With r2SCAN, we obtain for WBeB (P4/nmm) a B_0 of 272 GPa. Calculations on bismuth fluoride (BiF₅) (C2/c, no. 15) with r²SCAN+D4 yield a magnetization M of 0.0 μB per atom. Calculations on Na2RuTaO6 (P21/c) with r2SCAN yield a D_calc of 6.30 g/cm^3 and an energy relative to competing phases of 20 meV per atom. Calculations on EuCuAs (I41md) with r2SCAN yield a formation energy of -0.9 eV atom⁻¹. With rev-vdW-DF2, we obtain for beta-LiAsSe₂ a calculated energy gap of 0.5 eV. When LiAsSe2 (Cc) is measured, the band gap is 1.11 eV (powder). Calculations on lanthanum nickel antimonide (La₈Ni₂Sb₅) (I4̄, no. 82) with r2SCAN yield a volume per atom of 31 Å3/atom. Calculations on intermetallic Sc₄Hf₄Ni₂Al₉ (P6̄m2, no. 187) with r2SCAN yield a highest magnetic moment on any atom of 0.31 μB, a μ_0M of 0.00 T, a magnitude of the spin polarization at the Fermi level of 0.0 % and an energy by which FM order is favored over the best competing order of -15 meV per magnetic atom. With r2SCAN, we obtain for intermetallic Th₂Ni₇ (R3̄m, no. 166) a D_calc of 11.17 g/cm^3, an energy relative to competing phases of 0 meV per atom, a cohesive energy per atom of 5.32 eV atom⁻¹ and a DOS at E_F of 0.75 per eV per atom. With r²SCAN+U, we obtain for Na3Fe2O5 (P-1) a D_calc of 3.93 g/cm^3. With r²SCAN+rVV10, we obtain for rubidium yttrium telluride (RbY₃Te₅) (P2₁/m, no. 11) (nonmagnetic calculation) a formation energy of -1.6 eV atom⁻¹. Calculations on calcium silver arsenide (CaAgAs) (Pnma, no. 62) with PBE yield a magnetization M of 0.0 μB per atom. With PBE, we obtain for MgIrGa2 (P42/mnm) a magnetization M of 0.0 μB per atom. With the RPA on the volume (on PBEsol's orbitals), we obtain for RaBaPo₂ (R3̄m, no. 166) a RPA equilibrium volume of 46.64 Å3/atom. Calculations on CsRbPa2S6 (Fm-3m) with HSE06 yield a calculated energy gap of 2.1 eV. Calculations on thorium telluride (ThTe) (P6̄m2, no. 187) with r2SCAN yield a formation energy of -1.2 eV atom⁻¹. With r²SCAN+U, we obtain for nickel iron oxide (Ni₂FeO₄) (C2/m, no. 12) a highest magnetic moment on any atom of 3.91 μB, a μ_0M of 0.65 T, a magnitude of the spin polarization at the Fermi level of 100 % and an energy by which FM order is favored over the best competing order of -72 meV per magnetic atom.